First-principles data

formula & symmetry & experimental value & theory & calculated VBM–CBM gap [eV] \\
\hline
Ca3 Nb4 O12 Ta2 & Pmm2, #25 & - & HSE06 hybrid DFT & 1.98 \\
Ag2 Cd1 Ge1 S4 & P$\bar{4}$2m, #111 & Ag2 Cd1 Ge1 S4 (orthorhombic, Pna2_1, Pna21): band gap 2.32 eV & HSE06 hybrid DFT & 1.44 \\
Al2 As4 Si1 Zn1 & I$\bar{4}$, #82 & - & an optimally tuned hybrid with spin-orbit coupling & 1.87 \\
Au3 Bi2 Lu3 Sb2 & I2$_{1}$3, #199 & - & HSE06 hybrid DFT & 0.76 \\
Cd4 S1 Te3 & R3m, #160 & - & HSE06 hybrid DFT & 1.06 \\
PbCm2S4 & I-42d & - & HSE06 hybrid DFT & 2.77 \\
Ga4 Se3 & Pnnm, #58 & - & HSE06 hybrid DFT & 0.81 \\
double perovskite La$_2$NiO$_6$Ru & - & - & HSE06 hybrid DFT & 1.65 \\
Mo1 O4 Zn1 & P2/c, #13 & band gap 3.17 eV (powder, diffuse reflectance) & HSE06 hybrid DFT & 3.75 \\
Be1 Ni2 Si2 & P$\bar{3}$m1, #164 & - & r2SCAN meta-GGA & 0.00 \\
Pt1 S1 Si1 & R3m, #160 & - & DD-r²SCANH with spin-orbit coupling & 1.10 \\
Ba4 O12 Sn1 Ti2 Zr1 & P6$_{3}$mc, #186 & - & HSE06 hybrid DFT & 4.22 \\
B2 O6 V1 Y1 & R$\bar{3}$, #148 & - & r2SCAN meta-GGA & 1.00 \\
Zr2C & R-3m & - & r2SCAN meta-GGA & 0.00 \\
Be2SeS & P-42c & - & DD-RSH-CAM with spin-orbit coupling & 3.96 \\
As2 Cd1 Mg2 & Ibca, #73 & - & HSE06 hybrid DFT & 1.42 \\